r²SCAN predicts that YMgPt4Ga2 (space group R-3m) has an atomic volume of 17.0 A^3/atom. r²SCAN gives NbAu4Zn (space group P4/mmm) an atomic volume of 16.9 A^3/atom. r²SCAN gives NbPd4Cu5 (space group P-1) an atomic volume of 13.5 A^3/atom. r2SCAN+rVV10 predicts that Ba2PdAuBi2 (space group P-6m2) has an atomic volume of 31.9 A^3/atom. r²SCAN predicts that CaLa4Zn (space group P4/mmm) has an atomic volume of 35.4 A^3/atom. r²SCAN predicts that Cr3Rh5 (space group Cmmm) has an atomic volume of 13.6 A^3/atom. r²SCAN predicts that SrNi5Si2 (space group Immm) has an atomic volume of 14.0 A^3/atom. r²SCAN gives MnFe2Ge3 (space group Cmmm) an atomic volume of 14.7 A^3/atom. r2SCAN+rVV10 predicts that LiAg5Br6 (space group P3m1) has an atomic volume of 27.1 A^3/atom. r2SCAN+rVV10 predicts that PdBi2 (space group Fm-3m) has an atomic volume of 25.9 A^3/atom. In experiments on PdBi2 (I4/mmm), the volume is 24.46 Å³/atom (diffraction). r²SCAN predicts that Ce2PmSmN4 (space group P2/m) has an atomic volume of 16.3 A^3/atom. r2SCAN+rVV10 predicts that AuSn2Se (space group R-3m) has an atomic volume of 23.8 A^3/atom.